compound	system	experiment	functional	atomic volume [Å^3/atom]
zinc-blende CdTe	(110) plane strained biaxially by -1%	unstrained CdTe (F-43m): volume 34.01 Å³/atom (diffraction)	Stillinger-Weber (force field)	34.0